Formula; Space group; System; measured; Method; Remark; Atomic volume [Å³/atom]
Zr3PbC; Cmcm; -1.6% biaxial strain in the (010) plane; -; PET-OMat-S (machine-learned potential); -; 19.5
LaCu; P63/mmc, #194; -; -; SevenNet-l3i5 (machine-learned potential); doubtful: it relaxed to a cell whose proportions differ from the given one's by over 8%; 26.1
GeZr3SnO10; R3m, #160; -; -; DFT (PBEsol); -; 10.5
TaWMo2S8; Cm, #8; (100) in-plane biaxial strain of -2.4%; -; r2SCAN+D3(BJ); -; 17.5
Ta2MnOs; P4/mmm, #123; -; -; DFT (PBEsol); -; 14.8
Fe2CoPt2Ni3; Pmmm, #47; uniaxial [100] strain of -1.5%; -; DFT (PBEsol); -; 11.9
α-titanium; -; -; volume = 17.66 Å³/atom (diffraction); DFT (PBEsol); -; 16.6
K4RuO4; C2/m; -; -; r2SCAN meta-GGA; -; 18.7